Computed values

Experimentally, TlBiP2Se6 (P21/c) has a volume of 26.17 Å³/atom (293 K, diffraction). According to r²SCAN+rVV10, TlBiP2Se6 in P21/c, monoclinic has a V/N of 26.7 Å^3/atom.

At the r²SCAN, intrinsic part, bands filled at 300 K level, MgBi2 in C2/m shows an unconventional spin Hall conductivity (r²SCAN, spin polarisation along the spin flow) of 185 ħ/e S/cm and a spin Hall conductivity (r2SCAN) of 498 ħ/e S/cm.

In experiments on P2Se5 (P21/c), the volume is 26.97 Å³/atom (295 K, diffraction). According to r²SCAN+rVV10, diphosphorus pentaselenide in P21/c, monoclinic has a V/N of 26.8 Å^3/atom.

At the r2SCAN level, ErVO4 in I41/a (remark: 4f moments left out) shows a magnetic moment of 0.00 μB/atom.

At the r²SCAN+rVV10 level, CrPSe2S2 in C2/m, monoclinic shows a phonon mean free path at 50% cumulative lattice thermal conductivity at 300 K (BTE, r2SCAN) of 68.5 nm and a 4-phonon to total scattering rate ratio for heat-carrying modes (phonon BTE, r2SCAN, 300 K) of 7.2 %.

At the r2SCAN level, CsNbB2O6 in Pmn21, orthorhombic shows a calculated density of 3.86 g/cm³, a decomposition energy ΔEd (compound minus competing phases) of -12 meV/atom and a cohesive energy (E_coh) of 6.37 eV per atom.

According to r2SCAN, the barium zirconium titanium oxide Ba4Zr3TiO12 in P4/mmm, tetragonal has a shear modulus of elasticity of 104 GPa and an elastic modulus (E) of 258 GPa.

At the r2SCAN level, the yttrium zirconium nitride YZr4N4 in I4/m, tetragonal shows a ΔHf of -1.74 eV per atom.

At the G0W0 from r²SCAN level, InSnBi in Pnma shows an inelastic lifetime τ of 2 eV electrons in the G0W0 approximation of 10.8 fs, a G0W0 electron inelastic scattering length at 2 eV of 8.3 nm, a G0W0 electron inelastic scattering length at 5 eV of 1.5 nm, a quasihole lifetime at 2 eV from one-shot GW of 10.3 fs and a G0W0 hole inelastic mean free path at 2 eV of 7.2 nm.

According to r²SCAN+rVV10, Hf3GeO8 in P-43m, cubic has a K0 of 253 GPa.

At the Boltzmann equation in r²SCAN+U level, orthorhombic sodium manganese(III) oxide shows a relative contribution of phonon coherences to the lattice thermal conductivity at 300 K (BTE, r2SCAN+U) of 3.00 % and a mean relative phonon linewidth at 300 K (BTE, r2SCAN+U) of 2.40 %.

Experiment gives GaAs (F-43m) a density of 5.317 g/cm³ (zincblende) and a cohesive energy of 3.26 eV per atom (printed per chemical bond, four bonds per atom pair). At the r2SCAN level, gallium monoarsenide shows a calculated density of 5.27 g/cm³, a decomposition energy ΔEd (compound minus competing phases) of -450 meV/atom and a cohesive energy (E_coh) of 3.30 eV per atom.